Simulation summary

DFT (PBEsol) predicts that Hf₂Sb₂TeSe (space group P2₁/m) (at 3 GPa) has an average volume per atom of 23.5 Å^3/atom.

DFT (PBEsol) gives VPO5 (space group P4/nmm) an average volume per atom of 11.8 Å^3/atom. Experiment gives VPO5 (Pnma) a volume of 11.87 Å³/atom (diffraction).

DFT (PBEsol) gives In₂Ni₃Cu (space group P-6m2) ((0001)-plane biaxial strain: -1%) an average volume per atom of 15.2 Å^3/atom.

r2SCAN meta-GGA gives HgZnRb₄Cl₈ (space group Pm) an average volume per atom of 32.2 Å^3/atom.

PBE+D3(BJ) predicts that 2H-tin disulfide (space group P-3m1) has an average volume per atom of 22.5 Å^3/atom.

PBE+U predicts that MnCoP₂O₈ (space group P2₁/m) has an average volume per atom of 11.8 Å^3/atom.

rev-vdW-DF2 gives Ge₃Sn (space group R3m) an average volume per atom of 27.3 Å^3/atom.

DFT (PBE) predicts that VTaS₅ (space group I4mm) has an average volume per atom of 31.9 Å^3/atom.

rVV10 predicts that B₂NSb (space group P-6m2) has an average volume per atom of 16.4 Å^3/atom.

DFT (PBEsol) gives Al₈Cu₄Y (space group I4/mmm) ((001)-plane biaxial strain: +1.5%) an average volume per atom of 15.3 Å^3/atom.

SevenNet-0 (machine-learned potential) predicts that Hg₅Se₂Te₃ (space group C2) ((001)-plane biaxial strain: +3%) has an average volume per atom of 35.1 Å^3/atom.

DFT-LDA gives Hf₂SrSnO₆ (space group Amm2) an average volume per atom of 13.6 Å^3/atom.